formula	space group	case	theory	remark	result	measured
Hf2Zr2CN	Cmmm	(100) surface, 7.5 Å film	PBEsol	-	work function Φ 3.5 eV	-
tetragonal YIr2GaSi	P4/nmm	(100) surface, 8.1 Å thin film	PET-OMat-S (machine-learned potential)	-	surface energy σ 1.6 J m⁻²	-
tetragonal CaCuPtGe2	I-4m2	(100) surface, 6.3 Å thin film	HSE12+SOC	doubtful: it includes the strain energy of another functional's geometry	surface energy σ 1.1 J m⁻²	-
triclinic In2GaAl3As6	P1	thallium at the gallium position, substituted fraction x = 1/4	r²SCAN	-	ΔE_sub 1.1 eV	-
hexagonal Sc2HfZn6	P6/mmm	(10-10) surface, 19.3 Å thin film	PET-OMAD-S (machine-learned potential)	-	surface energy σ 1.6 J m⁻²	-
monoclinic K2CdPbO4	P2/m	neutral potassium monovacancy (site 1 of 2), 32-atom supercell, elemental reference states	r²SCAN	-	E_f 3.6 eV	-
trigonal Hf8Ga2C3N3	P-3m1	neutral nitrogen monovacancy (site 2 of 2), 48-atom supercell, elemental reference states	SevenNet-l3i5 (machine-learned potential)	-	E_f 3.5 eV	-
LiNbO3-type magnesium titanium trioxide	-	barium at the titanium position, substituted fraction x = 1/14	PBEsol	-	total magnetization of the cell 2 μB; maximum site-projected spin moment 0.340 μB	-
triclinic TiMo3Se7Te	P1	-	GFN1-xTB (tight binding)	doubtful: it relaxed to a cell whose proportions differ from the given one's by over 8%	N(E) within ~0.4 eV of EF 0.503 states/eV per atom	-
Mg2Au4CuSn	R-3m	neutral Mg-on-Sn antisite, 32-atom cell, from the pure elements	HSE06	doubtful: it includes the strain energy of another functional's geometry	E_f -1.1 eV	-
AlY	Pm-3m	(110) surface, 15.1 Å film	SevenNet-l3i5 (machine-learned potential)	-	surface energy σ 0.9 J m⁻²	-
rhombohedral CoNi	R-3m	(0001) surface, 8.0 Å thin film	HSE06	doubtful: the run may have ended in a false, metastable or unconverged electronic or spin state	work function Φ 4.9 eV	-
CuHfP2	P4/nmm	(101) surface, 9.9 Å film	HSEsol	-	computed band gap Eg 0.0 eV	-
kieserite-type H2MnSeO5	-	-	TASK	not the ground state	maximum site-projected spin moment 4.653 μB	-
tetragonal Ti2Ge	I4/mcm	aluminum at the germanium position, substituted fraction x = 1/8	TM	-	N(E) within ~0.4 eV of EF 0.711 states/eV per atom	-
tetragonal UFe8Al4	I4/mmm	cobalt at the iron position (site 2 of 2), 6.25% Co substitution	rVV10	doubtful: differences from other cells or methods may come from unequal k-meshes, smearings or other settings	total magnetization of the cell 19.21 μB	-
cubic NbB (niobium monoboride)	Fm-3m	-	PBEsol	-	volume per atom 12 Å^3/atom	NbB (Cmcm): volume = 11.39 Å³/atom (diffraction)
monoclinic La3Ir7Rh2	C2/m	cobalt at the rhodium position, substituted fraction x = 1/6	PBEsol	-	N(E) within ~0.4 eV of EF 0.905 states/eV per atom; spin polarization near the Fermi level -3.90 %; total magnetization of the cell 0.864 μB; maximum site-projected spin moment 0.761 μB	-
Mg7ReP4N12	P1	far pair	HSE06	-	unit-cell edge length a 7.369 Å; cell length b 7.373 Å; c lattice constant 9.752 Å; closest separation of the Re atom pair 4.237 Å	-
rhombohedral Ba2La2CoTe2O12	R-3	neutral interstitial fluorine, 38 atoms/cell	r²SCAN	-	largest host-atom relaxation distance 1.057 Å	-
Cs2LiRhCl6	P-3m1	neutral Li-on-Cl antisite, 30-atom cell, from the pure elements	PBEsol	-	E_f 1.5 eV	-
PtPd3Bi8	R-3	neutral Pt-on-Bi antisite (next to 1 Bi and 3 Pd), 24-atom cell, from the pure elements	PBEsol	-	E_f 1.4 eV	-
orthorhombic LaTa2N4	Cmcm	-	HSE06	-	N(E) within ~0.4 eV of EF 0.139 states/eV per atom	-
K2IrBr6	C2/m	-	r²SCAN	-	volume per atom 30 Å^3/atom	-
triclinic Au3Ge2	P-1	(010) surface, 21.0 Å thin film	LDA	-	work function Φ 4.7 eV	-
tetragonal silver indium disulfide	-	yttrium at the silver position, substituted fraction x = 1/8	PBEsol	-	ΔE_sub -1.6 eV	-
hexagonal YAlCO	P6_3mc	neutral oxygen monovacancy, 32-atom supercell, elemental reference states	r2SCAN+D3(BJ)-ATM	-	E_f 6.6 eV	-
hexagonal Nb4ZnAlC2	P-6m2	phosphorus at the carbon position, substituted fraction x = 1/8	HSE06	-	N(E) within ~0.4 eV of EF 0.383 states/eV per atom	-
La3Rh2NiSn3	P-62m	(10-10) surface, 6.5 Å film	PBEsol	-	N(E) within ~0.2 eV of EF 0.624 states/eV per atom	-
hexagonal Sr2Pt3Zn6	P-62m	-	PET-OMat-S (machine-learned potential)	without LO-TO splitting	highest phonon wavenumber at q = 0 (without LO–TO splitting) 200 cm-1	-
MgHfZrZn	P4mm	(110) surface, 4.4 Å film	HSE06	-	N(E) within ~0.2 eV of EF 0.950 states/eV per atom	-
monoclinic Bi2MnNiO6	P2_1/c	antimony at the bismuth position, substituted fraction x = 1/8	r2SCAN+rVV10	-	total magnetization of the cell 20 μB; maximum site-projected spin moment 2.727 μB	-